Computed values

According to PBEsol, D022 titanium trialuminide in I4/mmm has a density of states within about 0.2 eV of the Fermi level of 0.433 states/eV per atom, a mean Fermi velocity of 4.697 10⁵ m/s, a shear modulus (Hill average) of 92.03 GPa, a Young's modulus (Hill average) of 216.5 GPa, an elastic constant C11 of 201.6 GPa and an elastic constant C12 of 89.37 GPa. When TiAl3 (I4/mmm) is measured, the shear modulus is 93 GPa (tI8, polycrystal, average of single-crystal constants), the Young's modulus is 215.7 GPa (D0_22), the C11 is 217.7 GPa (tetragonal, single crystal) and the C12 is 57.7 GPa (tetragonal, single crystal).
At the PBEsol level, anatase TiO2 in I41/amd (+1% biaxial strain in the (001) plane) shows an electron effective mass of 0.56 electron masses. Measurements on unstrained TiO2 (anatase, I41/amd) find an electron mass of 1 m_e (approximate).
At the PBEsol level, Sc2GaN3 in P-3m1 shows a bulk modulus of 217 GPa.
According to r2SCAN, NbRu2Al in Fm-3m (at 6 GPa) has a volume of 14.4 Å³ per atom. Experiment gives NbRu2Al (Fm-3m) at ambient pressure a volume of 14.43 Å³/atom (diffraction).
According to LDA (VWN), ZrNi2Si2 in I4/mmm has a calculated band gap of 0.00 eV.
According to SevenNet-0 (machine-learned potential), wurtzite Si0.5Ge0.5 in P6_3mc (under biaxial strain of -1.6% in the (0001) plane) has an energy relative to the unstrained cell of 4.842 meV/atom and a mean in-plane stress, positive in tension of -2.242 GPa.
According to r2SCAN, white tin (tin) (+2.4% biaxial strain in (001), no Poisson relaxation) (remark: without LO-TO splitting) has a highest zone-center phonon of 108 cm⁻¹. When unstrained Sn (β-Sn, I41/amd) is measured, the highest zone-centre phonon is 132.5 cm⁻¹ (Γ5 mode, neutron scattering).
At the PBEsol+SOC level, lanthanum disilicide in I4/mmm shows a density of states within about 0.2 eV of the Fermi level of 0.490 states/eV per atom and a mean Fermi velocity of 6.433 10⁵ m/s.